PET-OMat-S (machine-learned potential) gives AgCNSe (Pnnm) a volume per atom of 24.3 Å³/atom. PET-OMAD-S (machine-learned potential) predicts that NbWMo2 (P4/mmm) has a B_0 of 244 GPa. PET-OMAD-S (machine-learned potential) predicts that rhombohedral BAl3AsSb3 (R3m) has an arithmetic mean of the Voigt and Reuss shear moduli of 32.51 GPa, a Young's modulus E in the Hill approximation of 82.94 GPa, a C11 of 103.4 GPa, a C12 of 36.15 GPa, a C13 of 36.60 GPa and a C33 of 131.8 GPa. MACE-MPA-0+D3(BJ) (machine-learned potential) gives monoclinic BiSb3S4Te2 (Cm) ([010] axis strained uniaxially by +2%) (remark: without LO-TO splitting) a top zone-centre optical mode of 252 1/cm. DFT-HSE06 predicts that rhombohedral NaIrSe2 (R-3m) has a computed E_g^dir of 1.928 eV. LDA+SOC predicts that MnCoTe (F-43m) has a N(E) within ~0.2 eV of E_F of 0.415 states/eV per atom, a max. atomic spin moment m_s of 3.301 Bohr magnetons and a magnitude of the largest atomic orbital magnetic moment of 0.031 Bohr magnetons. DFT-PBEsol predicts that tetragonal BeTe (P4_2/mnm) ([110] axis strained uniaxially by -2%) has a volume per atom of 23.0 Å³/atom. vdW-DF-cx predicts that PbSnSeTe (P21/m) has a formation energy of -0.43 eV per atom. MACE-MPA-0 (machine-learned potential) gives orthorhombic BaCoO2 (Cmcm) (remark: doubtful: it relaxed to a cell whose proportions differ from the given one's by over 8%) a B_0 of 67 GPa. DFT-PBEsol gives hexagonal Ti4SnPN2 (P-6m2) a formation energy of -1.41 eV per atom. GW (G0W0 from HSE06) predicts that monoclinic GaAlNSb (Cc) has a computed band gap E_g of 1.37 eV. In experiments on ScB2 (P6/mmm), the volume is 10.08 Å³/atom (diffraction). r2SCAN+D3(BJ)-ATM gives AlB2-type ScB2 a volume per atom of 10.0 Å³/atom.